SrMg5Te2Se4 in C2
functional: TASK
calculated band gap Eg: 3.44 eV

face-centered cubic zirconium(110), film 14.2 angstroms in thickness
functional: HISS
calculated band gap Eg: 0.00 eV
observed: bulk Zr (P63/mmc): band gap = 0 eV (a metal, no gap)

Ni₂LiSi(110) in #225, film 7.7 angstroms in thickness
functional: PBEsol
calculated band gap Eg: 0.00 eV

Th2Pd2In in P4/mbm, (100) surface, 11.7 Å film
functional: BEEF-vdW
calculated band gap Eg: 0.00 eV